Simulation summary

## tetragonal Mn3Ta4 [I4/mmm, No. 139]
PET-OMat-S (machine-learned potential) results
mean atomic volume: 15 Å3/atom

## EuMgBi2 [I4/mmm]
SevenNet-0 (machine-learned potential) results
mean atomic volume: 31 Å3/atom

## InB3N3P [Amm2]
r²SCAN results
mean atomic volume: 14 Å3/atom

## Mg3Nb2S8 [C2/m]
GGA-PBEsol results
mean atomic volume: 22 Å3/atom

## Anh-B (Mg14O24Si5), (001) in-plane biaxial strain of -1%
GGA-PBEsol results
mean atomic volume: 10 Å3/atom
experimental value: unstrained Mg14O24Si5 (Pbam): volume = 9.72 Å³/atom (diffraction)

## orthorhombic CO2 [Pbcn, No. 60]
r2SCAN+rVV10 results
remark: doubtful
mean atomic volume: 14 Å3/atom
experimental value: CO2 (Pa-3): volume = 14.82 Å³/atom (150 K, diffraction)

## rhombohedral Ge2H2S3 [R-3, No. 148], (0001) in-plane biaxial strain of -0.75%
rev-vdW-DF2 results
mean atomic volume: 20 Å3/atom

## rhombohedral PbSSrTe [R3m, No. 160]
HSE06 results
mean atomic volume: 32 Å3/atom